Simulation summary

Co4Al3Fe (P4/mmm), +2% biaxial strain in the (100) plane | GGA-PBE | density of states N(E) averaged over approximately EF ± 0.2 eV 0.358 states/eV per atom | spin polarisation in the vicinity of the Fermi level 44.86 % | maximum spin magnetic moment on a single atom 2.798 μ_B | E(ε) − E(0) 6.401 meV/atom | mean in-plane normal stress in the tension-positive convention 4.780 GPa
Rh | GGA-PBEsol | density of states N(E) averaged over approximately EF ± 0.2 eV 1.282 states/eV per atom | average Fermi velocity 6.204 10⁵ m/s | shear modulus (VRH average) 177.3 GPa | Hill-averaged Young's modulus 443.9 GPa | single-crystal elastic constant C11 475.2 GPa | single-crystal elastic constant C12 208.8 GPa; vs experiment: shear modulus = 153 GPa, Young's modulus = 379 GPa (293 K, low reliability), C11 = 413 GPa (single crystal), C12 = 194 GPa (single crystal)
Pd3Fe (Pm-3m, cubic), using the Co3Fe cell parameters | GGA-PBEsol | density of states N(E) averaged over approximately EF ± 0.2 eV 1.024 states/eV per atom | average Fermi velocity 3.237 10⁵ m/s | spin polarisation in the vicinity of the Fermi level -47.95 % | maximum spin magnetic moment on a single atom 2.743 μ_B; vs experiment: unstrained Pd3Fe (Cu3Au (L1_2) type, ordered, Pm-3m): ordered moment = 3 μB (for Fe, extrapolated to 0 K, neutron diffraction and magnetization)
NaNiO2 (P21/c, monoclinic), ε_biax = +3% in the (001) plane, all other strains zero | AM05 (remark: doubtful) | density of states N(E) averaged over approximately EF ± 0.2 eV 0.204 states/eV per atom | spin polarisation in the vicinity of the Fermi level 80.91 %
SnGe6Si (P3m1, trigonal) | PW91 | density of states N(E) averaged over approximately EF ± 0.2 eV 0.049 states/eV per atom
L10 FeNi, pressurized to 1.5 GPa | SCAN | density of states N(E) averaged over approximately EF ± 0.2 eV 0.618 states/eV per atom | average Fermi velocity 5.002 10⁵ m/s | spin polarisation in the vicinity of the Fermi level -51.47 % | maximum spin magnetic moment on a single atom 2.889 μ_B; vs experiment: Fe0.5Ni0.5 (alloy, Fm-3m) at ambient pressure: ordered moment = 2.54 μB (single crystal, for Fe, 300 K, disordered, neutron scattering)
Pb2CGe (Cm, monoclinic) | r²SCAN | density of states N(E) averaged over approximately EF ± 0.2 eV 0.145 states/eV per atom
δ′-NbN (P63/mmc), +1% uniaxial strain along [0001] | optB88-vdW | density of states N(E) averaged over approximately EF ± 0.2 eV 0.198 states/eV per atom | average Fermi velocity 4.184 10⁵ m/s | E(ε) − E(0) 1.841 meV/atom | applied uniaxial stress (σ > 0 for tension) 5.505 GPa
Ir2Co3 (Immm, orthorhombic), -2.25% equibiaxial strain in (001) | GGA-PBE | density of states N(E) averaged over approximately EF ± 0.2 eV 1.277 states/eV per atom | spin polarisation in the vicinity of the Fermi level -24.89 % | maximum spin magnetic moment on a single atom 1.624 μ_B | E(ε) − E(0) 19.08 meV/atom | mean in-plane normal stress in the tension-positive convention -10.81 GPa
CoNiCu2 (Pmm2, orthorhombic), [001] axis strained by +1.5%, remaining dimensions unchanged | GGA-PBEsol | density of states N(E) averaged over approximately EF ± 0.2 eV 1.082 states/eV per atom | average Fermi velocity 2.437 10⁵ m/s | spin polarisation in the vicinity of the Fermi level -63.32 % | maximum spin magnetic moment on a single atom 1.679 μ_B
Eu2OSe (R-3m) | GGA-PBE (remark: doubtful) | density of states N(E) averaged over approximately EF ± 0.2 eV 0.615 states/eV per atom | spin polarisation in the vicinity of the Fermi level 87.53 %
Pb2FeTaO6 (P4/mmm, tetragonal), +1.6% equibiaxial strain in (001) | GGA-PBEsol (remark: not the ground state) | density of states N(E) averaged over approximately EF ± 0.2 eV 0.324 states/eV per atom | spin polarisation in the vicinity of the Fermi level -51.35 % | maximum spin magnetic moment on a single atom 2.863 μ_B | E(ε) − E(0) 5.936 meV/atom | mean in-plane normal stress in the tension-positive convention 4.621 GPa; vs experiment: unstrained Pb2FeTaO6 (alloy, R3m): ordered moment = 3.08 μB (for Fe, 10 K, neutron powder diffraction)
NbSeTe (P-6m2, hexagonal), shear strain of +2.25% between the [11-20] and [0001] directions | PBE+D3(BJ) | density of states N(E) averaged over approximately EF ± 0.2 eV 1.067 states/eV per atom | E(ε) − E(0) 0.378 meV/atom | shear stress component 0.241 GPa
RuCuAl6 (P-6m2), at 2.5 GPa | GGA-PBE (remark: doubtful) | density of states N(E) averaged over approximately EF ± 0.2 eV 0.369 states/eV per atom
Zr2Fe (I4/mcm), +0.5% uniaxial strain along [100] | LDA | density of states N(E) averaged over approximately EF ± 0.2 eV 1.011 states/eV per atom
FeCo2Cu (P4/mmm, tetragonal) | GGA-PBEsol | density of states N(E) averaged over approximately EF ± 0.2 eV 0.720 states/eV per atom | average Fermi velocity 3.412 10⁵ m/s | spin polarisation in the vicinity of the Fermi level -50.02 % | maximum spin magnetic moment on a single atom 2.630 μ_B
ZrTiSi2 (Pmc21, orthorhombic), uniaxially strained by +2% along [001] | GGA-PBE | density of states N(E) averaged over approximately EF ± 0.2 eV 0.322 states/eV per atom
AuCdPb8 (C222, orthorhombic) | GGA-PBEsol (remark: doubtful) | density of states N(E) averaged over approximately EF ± 0.2 eV 0.407 states/eV per atom
TiMoN2 (P4/mmm, tetragonal) | WC | density of states N(E) averaged over approximately EF ± 0.2 eV 0.606 states/eV per atom | average Fermi velocity 5.367 10⁵ m/s
Zn3P2 (Pn-3m, cubic), pressurized to 12 GPa | LDA | density of states N(E) averaged over approximately EF ± 0.2 eV 0.129 states/eV per atom
Cu3Au-type PaIr3, -1.2% equibiaxial strain in (001) | r²SCAN | density of states N(E) averaged over approximately EF ± 0.2 eV 0.437 states/eV per atom | average Fermi velocity 6.685 10⁵ m/s | E(ε) − E(0) 7.308 meV/atom | mean in-plane normal stress in the tension-positive convention -5.938 GPa
D022 TiAl3 (I4/mmm) | GGA-PBE | density of states N(E) averaged over approximately EF ± 0.2 eV 0.446 states/eV per atom | average Fermi velocity 4.546 10⁵ m/s | unscreened plasma energy averaged over polarisation directions 4.205 eV | ab-plane unscreened plasma frequency 4.314 eV | c-axis unscreened plasma energy 3.979 eV | bulk resistivity × MFP, directional mean 14.43 10⁻¹⁶ Ω m²
RuRh (C2/m, monoclinic) | GGA-PBEsol | density of states N(E) averaged over approximately EF ± 0.2 eV 1.174 states/eV per atom | average Fermi velocity 4.988 10⁵ m/s
Sr2Pd2In (C2/c, monoclinic), +4.5% equibiaxial strain in (100) | GGA-PBEsol | density of states N(E) averaged over approximately EF ± 0.2 eV 0.482 states/eV per atom | E(ε) − E(0) 24.32 meV/atom | mean in-plane normal stress in the tension-positive convention 3.336 GPa
NbWSi4 (F222, orthorhombic) | GGA-PBEsol | density of states N(E) averaged over approximately EF ± 0.2 eV 0.442 states/eV per atom
Hf3ZrN4 (Pm-3m, cubic) | WC | density of states N(E) averaged over approximately EF ± 0.2 eV 0.320 states/eV per atom
InAsS4, sheet, +2% biaxial strain in its plane | PBE+D3 (remark: doubtful: the average over energy may be far from the value at the Fermi level itself, and can even change the other way) | density of states N(E) averaged over approximately EF ± 0.2 eV 0.384 states/eV per atom
LiMg2 (P-3m1), +2.25% uniaxial strain along [11-20] | GGA-PBEsol | density of states N(E) averaged over approximately EF ± 0.2 eV 0.406 states/eV per atom | E(ε) − E(0) 0.890 meV/atom | applied uniaxial stress (σ > 0 for tension) 0.202 GPa
Ti (Fm-3m) | LDA | density of states N(E) averaged over approximately EF ± 0.2 eV 1.587 states/eV per atom | average Fermi velocity 3.770 10⁵ m/s | shear modulus (VRH average) 33.44 GPa | Hill-averaged Young's modulus 91.89 GPa | single-crystal elastic constant C11 141.2 GPa | single-crystal elastic constant C12 111.8 GPa; vs experiment: Ti (P63/mmc): shear modulus = 45 GPa, Young's modulus = 107 GPa (in tension)
1T-RhTe2 (P-3m1, trigonal) | optB88-vdW | density of states N(E) averaged over approximately EF ± 0.2 eV 0.548 states/eV per atom | average Fermi velocity 6.538 10⁵ m/s
Ge3Si2C (P3m1, trigonal) | GGA-PBE | density of states N(E) averaged over approximately EF ± 0.2 eV 0.081 states/eV per atom
cubic perovskite SrVO3 | PW91 | density of states N(E) averaged over approximately EF ± 0.2 eV 0.317 states/eV per atom | maximum spin magnetic moment on a single atom 0.000 μ_B